According to WC, In2CS (I-42d, tetragonal) has a theoretical energy gap of 0.55 eV.
According to r2SCAN+D3(BJ), C28H16S2 (P2_1/c, monoclinic) (pressure: 1.5 GPa) has a theoretical energy gap of 1.79 eV.
At the GW (G0W0@r2SCAN) level, Ba2HgAs2 (Cmc21) shows a theoretical energy gap of 0.56 eV.
At the HSEsol level, Ga3AlSe2S2 (P3m1, trigonal) (+1.2% [1-100] uniaxial strain) shows a theoretical energy gap of 2.00 eV.
At the r2SCAN0 level, Li2AlBSe4 (I-4, tetragonal) shows a theoretical energy gap of 4.37 eV.
According to hybrid DFT (HSE06), MgLu2SiSe6 (R-3, rhombohedral) has a theoretical energy gap of 1.40 eV.
According to r2SCAN-L, RhFe7 (Fm-3m, cubic) (fixed RhNi7 cell) has a theoretical energy gap of 0.00 eV.
At the rSCAN level, CsPbBr3 (Cmcm, orthorhombic) (+2% [100] uniaxial strain) shows a theoretical energy gap of 3.09 eV.
At the hybrid DFT (HSE06) level, CuInS2 (Fdd2) (I-4 order) shows a theoretical energy gap of 1.24 eV. In experiments on CuInS2 (chalcopyrite, I-42d), the band gap is 1.55 eV (single crystal, optical absorption).
At the HISS level, AgIrS2 (P-3m1) (on the lattice of NaIrS2) shows a theoretical energy gap of 1.95 eV.
At the B3LYP level, monoclinic Cu2GeS3 (Cc) shows a theoretical energy gap of 1.67 eV. Experiment gives it a band gap of 1.59 eV (exciton photoluminescence).
According to MS-B86bl, Rh8Cu (I4/mmm, tetragonal) has a theoretical energy gap of 0.00 eV.